DFT results

## anatase HfO2 in I41/amd
r2SCAN+D3(BJ) results
relative total energy (P42/nmc phase taken as zero): 9.10 meV/atom

## Mn2V2O5F7 in C2
PBE+U results
net magnetization: 0.44 μB per atom

## B1 CsF, (001)-plane biaxial strain: +2%
r²SCAN results
remark: without LO-TO splitting
top zone-centre optical mode: 140 cm^-1
measured: CsF (Fm-3m): highest zone-centre phonon 127 cm⁻¹ (film, far-infrared transmission)

## CuNi2Co in R3m
EAM (force field) results
bulk modulus: 162 GPa

## Sn2In2Au in Aea2, +4.5% biaxial strain in (001), no Poisson relaxation
GGA-PBEsol results
remark: doubtful
density of states within about 0.2 eV of the Fermi energy: 0.492 states/eV per atom
strain energy: 32.00 meV/atom

## VSe2, two-dimensional structure, constrained to the VS2 lattice
DFT-LDA results
remark: without LO-TO splitting
top zone-centre optical mode: 416 cm^-1

## TiO in Pm-3m
GGA-PBE results
νH: 0.389
longitudinal wave velocity of the polycrystalline aggregate: 7.646 km/s
transverse sound velocity vt of the polycrystalline aggregate: 3.256 km/s
Debye temperature from elastic constants: 488.0 K
measured: TiO (phase not stated): Debye temperature 436 K (calorimetric, from heat capacity near 40 K, apparently counted per formula unit rather than per atom)

## NbWSe4 in P-6m2
optB88-vdW results
mean atomic volume: 22.4 Å³ per atom

## Zn3Au in R-3m
r²SCAN results
density of states within about 0.2 eV of the Fermi energy: 0.257 states/eV per atom
average band velocity magnitude at EF: 10.61 10⁵ m/s

## MoZrP2 in Imm2, uniaxial strain ε = +1% along [001]
optB88-vdW results
density of states within about 0.2 eV of the Fermi energy: 0.323 states/eV per atom
strain energy: 1.022 meV/atom
uniaxial tensile stress (negative in compression): 1.731 GPa

## AlGa4InN6 in R3
PET-OMat-S+D3(BJ) (machine-learned potential) results
bulk modulus: 169 GPa

## NiAs2 in C2/c, uniaxial strain ε = +3% along [001]
GGA-PBEsol results
strain energy: 12.20 meV/atom
uniaxial tensile stress (negative in compression): 7.531 GPa

## NaCl-type CdTe
GGA-PBEsol results
remark: doubtful
mean atomic volume: 26.8 Å³ per atom
measured: CdTe (F-43m): volume 34.01 Å³/atom (diffraction)

## NbVO4 in Pmmm, (001)-plane biaxial strain: +1%
GGA-PBE results
density of states within about 0.4 eV of the Fermi energy: 0.530 states/eV per atom
spin polarization near the Fermi level: 69.39 %
largest single-site spin moment (m_max): 1.581 μ_B
strain energy: 2.959 meV/atom
average in-plane stress (tensile positive): 4.556 GPa

## CoFeB2 in P21/m, (010)-plane biaxial strain: +2.4%
GGA-PBEsol results
remark: doubtful: the average over energy may be far from the value at the Fermi level itself, and can even change the other way
density of states within about 0.2 eV of the Fermi energy: 0.508 states/eV per atom

## WNbO4 in Cmmm, uniaxial strain ε = -0.8% along [100]
GGA-PBE results
longest center-to-vertex distance in the Nb coordination polyhedron: 2.076 Å
average strain perpendicular to the loading direction: 0.152 %

## Si6GeSn5 in P3m1, (0001)-plane biaxial strain: -3%
PET-OMat-S+D3(BJ) (machine-learned potential) results
strain energy: 19.20 meV/atom
average in-plane stress (tensile positive): -4.161 GPa

## TaGeSi in I4mm, (001)-plane biaxial strain: +1.5%
GGA-PBE results
a-axis length: 3.394 Å
lattice parameter c: 8.323 Å
D_calc: 9.758 g/cm^3
nearest-neighbor distance averaged over all atoms: 2.739 Å
shortest Ta–neighbor distance in the first coordination shell: 2.745 Å
longest center-to-vertex distance in the Ta coordination polyhedron: 2.828 Å

## LaYS3 in P3m1, +3.6% uniaxial strain along [0001], other dimensions held
PET-OMAD-S (machine-learned potential) results
strain energy: 7.130 meV/atom
uniaxial tensile stress (negative in compression): 2.471 GPa

## RbCuMnS2 in I-4m2
vdW-DF-cx results
directionally averaged hole effective mass (harmonic mean): 1.151 m_e
largest single-site spin moment (m_max): 3.724 μ_B

## Nb5N6 in P63/mcm
GGA-PBE results
remark: doubtful: it includes the strain energy of another functional's geometry
heat of formation: -1.10 eV/atom

## NiFe2 in P-3m1
PW91 results
mean atomic volume: 11.5 Å³ per atom

## InGaAlP3 in P3m1
r²SCAN results
remark: doubtful: it includes the strain energy of another functional's geometry
heat of formation: -0.52 eV/atom

## Mg3ZnO4 in Cmmm, -0.8% uniaxial strain along [010]
PET-OMat-S (machine-learned potential) results
strain energy: 0.372 meV/atom
uniaxial tensile stress (negative in compression): -1.511 GPa

## CaSnO2, sheet
GGA-PBEsol results
electron affinity χ: 1.82 eV

## ordered Cd0.2Hg0.4Zn0.4S in Imm2
r²SCAN results
heat of formation: -0.61 eV/atom

## ordered Ge1.5Si1.5N4 in R3, (0001)-plane biaxial strain: -3.6%
GGA-PBEsol results
a-axis length: 9.070 Å
lattice parameter c: 5.895 Å
D_calc: 4.913 g/cm^3
nearest-neighbor distance averaged over all atoms: 1.744 Å
shortest N–neighbor distance in the first coordination shell: 1.718 Å
longest center-to-vertex distance in the N coordination polyhedron: 1.846 Å

## ZrSi4C5 in R3m
GGA-PBE results
remark: doubtful
average high-frequency dielectric constant: 11.12

## Ga7AlP3As5 in Cm, -0.8% biaxial strain in the (001) plane
PET-OMAD-S+D3(BJ) (machine-learned potential) results
strain energy: 1.030 meV/atom
average in-plane stress (tensile positive): -1.016 GPa

## TaSTe in P-6m2
PET-OMat-S (machine-learned potential) results
remark: doubtful: it includes the strain energy of another functional's geometry
heat of formation: -0.61 eV/atom

## TiAl2CaO6 in R32
GGA-PBE results
remark: without LO-TO splitting
top zone-centre optical mode: 784 cm^-1

## ZnMgGeSb2 in P-6m2
PET-MAD-S 1.6 (machine-learned potential) results
bulk modulus: 39 GPa